Compound & Symmetry & Case & Theory & Remark & Computed energy gap [eV] & lab value \\
\hline
orthorhombic Cu$_5$AgSn$_2$ & Pmm2 & at the lattice parameters of Cu$_5$NiSn$_2$ & r2SCAN & - & 0.00 & - \\
bcc Fe & Im$\bar{3}$m & - & WC & - & 0.00 & band gap 0 eV (a metal, no gap) \\
monoclinic HfZrO$_4$ & P2$_1$ & - & PBE0@PBE & - & 6.42 & - \\
sphalerite ZnSe & - & uniaxial [111] strain of -2% & GLLB-SC & - & 2.27 & unstrained ZnSe (F-43m): band gap 2.82 eV \\
tetragonal Sn$_2$Si$_3$Ge$_5$ & I$\bar{4}$m2 & [110] axis strained by -2.4%, remaining dimensions unchanged & B3LYP & - & 1.11 & - \\
rhombohedral MgPbZn$_3$S$_5$ & R3m & at the lattice parameters of MgCdZn$_3$S$_5$ & PW91 & - & 1.28 & - \\
MgMnSc4Se8 & F-43m & - & PBE+U & - & 0.75 & - \\
orthorhombic Sc$_2$InN$_3$ & Immm & - & PBE & - & 1.13 & - \\
LaPrCl6 & P-6 & +2.4% biaxial strain in the (0001) plane & PBEsol & - & 0.17 & - \\
tetragonal WMoO$_6$ & P4mm & (001) in-plane biaxial strain of -0.8% & LDA & doubtful: the gap is so narrow that the bands may be crossed or inverted & 0.14 & - \\
monoclinic Ga$_2$AlBP$_4$ & Cm & - & B3LYP & - & 2.37 & - \\
rhombohedral Ag$_4$Rh$_2$HgSi & R3m & at the lattice parameters of Li$_4$Rh$_2$HgSi & LDA & - & 0.00 & - \\